Simulation summary

crystal  space group  system  functional  remark  calculated band gap [eV]  measured
Mg2 P3 Sb1 Si2  No. 5  in the Mg2Si2P3As lattice  PBEsol  -  0.66  -
In2 S1 Se1  No. 10  -  HSE06+D3(BJ)  -  1.37  -
Ge3Si  C2/m  -  HSEsol  -  0.92  -
Pb2ZnSnTe4  R-3m  on the lattice of Pb2CdSnTe4  HSE06  doubtful  0.23  -
K4 Se1 Te1  No. 166  in the Rb4SeTe lattice  HSE06  -  2.46  -
Cu2 La2 P1 Sb1  No. 187  in the La2Pt2SbP lattice  r2SCAN  -  0.00  -
Cu1 Hf1 Ru1 Si2  No. 119  -  HSE06  -  0.00  -
Cd1 O4 Zn3  No. 115  +0.5% uniaxial strain parallel to [001]  HSE06  -  1.82  Cd1 O4 Zn3 (alloy, P63mc): band gap = 2.46 eV (film, near-band-edge luminescence)